Calculated properties

ZrCuGa (Pnma) by MACE-MPA-0 (machine-learned potential) => bulk modulus B0 112 GPa
AuIn (P6_3/mmc) by PBEsol => average DOS within approximately ±0.4 eV of the Fermi level 0.405 states/eV per atom
TiAl2(100) surface (Pmmn), 7.7 Å film by LDA => average DOS within approximately ±0.2 eV of the Fermi level 0.920 states/eV per atom
ScTa2Ru(010) surface (Immm), 4.5 Å film by PBEsol+DMFT => maximum dynamically screened moment of a d shell in the paramagnetic state 0.000 μ_B, highest instantaneous on-site magnetic moment of the d electrons 1.485 μ_B, mass enhancement m*/m 1.014
Gd2NCl3 (Pbcn), neutral N vacancy, 24-atom cell by PBEsol => total magnetization of the cell 55 μ_B, maximum spin magnetic moment on a single atom 6.773 μ_B
Pb2RuBiO6(001) surface (P2_1/c), 8.3 Å film by r2SCAN+rVV10 (remark: not the ground state) => maximum spin magnetic moment on a single atom 1.465 μ_B
orthorhombic LaGaO3 (Pnma), Cu-on-Ga substitution, 1 in 8 by r2SCAN+D4 => calculated widest DOS gap near the Fermi level EF 2.816 eV, calculated occupied-unoccupied gap 1.179 eV; vs observed: undoped LaGaO3 (Pnma): band gap 4.4 eV
V2FeGa (Ama2), (110) surface, 9.3 Å film by PET-OMat-S (machine-learned potential) => E_surf 2.22 J/m^2
In2S3 (R-3c), Bi-on-S substitution, 1 in 18 by HSE06 => total magnetization of the cell 1 μ_B, maximum spin magnetic moment on a single atom 0.238 μ_B
T′-phase La2CuO4 by vdW-DF3-opt1 (remark: doubtful: a missing or small moment may come from starting with too little spin, or none) => average DOS within approximately ±0.4 eV of the Fermi level 0.263 states/eV per atom
SrMoF6 (C2) by vdW-DF2 => total magnetic moment per atom 0.25 μ_B/atom
Ca4Pt4SiGe3 (R3) by SevenNet-l3i5 (machine-learned potential) => atomic volume 22.7 Å3/atom
ordered LaAu2Ga1.5Al0.5 (C222) by TM => average DOS within approximately ±0.4 eV of the Fermi level 0.499 states/eV per atom
Nb2CrFe3 (P6_3/mmc) by PBEsol => transverse sound velocity vt of the polycrystalline aggregate 3.350 km/s, Debye temperature from elastic constants 479.7 K
C15 LaRh2 (Fd-3m), Ni-on-Rh substitution, 1 in 16 by r2SCAN (remark: doubtful: the average over energy may be far from the value at the Fermi level itself, and can even change the other way) => average DOS within approximately ±0.4 eV of the Fermi level 0.578 states/eV per atom
CaCuSn (Pnma), As-on-Sn substitution, 1 in 8 by LDA => average DOS within approximately ±0.4 eV of the Fermi level 0.411 states/eV per atom
KNa2Cu3P2 (R-3m), Pd substituting for Cu, 1 in 12 by r2SCAN => a 5.259 Å, unit-cell edge length c 19.53 Å, mean dopant-site bond length (CN = 2) 2.369 Å, relative change in volume per atom 0.211 %
double perovskite LiLa2SbO6 by r2SCAN => calculated minimum direct band gap 5.190 eV
Nb3SBr7 (P3m1), nanosheet, 3 layers by MACE-MPA-0+D3(BJ) (machine-learned potential) => cleaving energy 0.33 J/m^2
ordered Mg0.25Cd0.75Te0.5Se0.5 (Cmm2) by r2SCAN => transverse sound velocity vt of the polycrystalline aggregate 1.697 km/s, Debye temperature from elastic constants 180.1 K
LaBiO2Te (Fmm2) by MACE-MPA-0 (machine-learned potential) => atomic volume 21.6 Å3/atom
Tl2InTiCl6 (R-3), Mn-on-Ti substitution, 1 in 4 by PBEsol+U => total magnetization of the cell 7 μ_B, maximum spin magnetic moment on a single atom 4.580 μ_B
AlB3PSb3 (Pm) by HSE06 => calculated VBM–CBM gap 0.00 eV
WReS2Se2 (Cm), nanosheet, 2 layers by r2SCAN+D3(BJ) => mean NN distance 2.424 Å, separation of the outermost nuclei along the surface normal 9.840 Å, average layer-to-layer distance 6.411 Å